Task: estimate the DFT-HSE06 result for HgTaBr7 [P1, no. 1].
Answer: computed band gap 3.02 eV

Q: What does r2SCAN+rVV10 give for HgAs2 [I4122, no. 98]?
A: The computed band gap is 0.00 eV.

Task: estimate the DFT-r2SCAN result for Hf3Nb2N4 [R-3m, no. 166].
Answer: computed band gap 0.00 eV

Task: estimate the DFT-PBE result for La2GaAlO6 [R-3].
Answer: computed band gap 4.31 eV

Task: estimate the DFT-HSE06 result for CsCaCl3 [R-3c, no. 167].
Answer: computed band gap 6.87 eV

Task: estimate the HSE06+D3 result for AuSeBr [P21/m, no. 11].
Answer: computed band gap 1.16 eV

Q: What does DFT-HSE06 give for NaInSnSe4 [I-4]?
A: The computed band gap is 2.47 eV.

Q: What does DFT-r2SCAN give for α′-AlH3?
A: The computed band gap is 3.59 eV.
As measured, AlH3 (R-3c) has an optical gap of 3.72 eV (powder, UV-vis diffuse reflectance absorption edge).

Q: What does HSEsol give for FrTaCl6 [C2/c]?
A: The computed band gap is 4.05 eV.

Q: What does DFT-HSE06 give for PrOI [P4/nmm, no. 129] (remark: 4f levels left out)?
A: The computed band gap is 4.68 eV.

Task: estimate the r2SCAN+rVV10 result for calcite-type NiCO3.
Answer: computed band gap 3.04 eV

Q: What does DFT-HSE06 give for Cu2Se [P43212, no. 96]?
A: The computed band gap is 1.18 eV.
As measured, Cu2Se (phase not stated) has a band gap of 1.4 eV (300 K, indirect).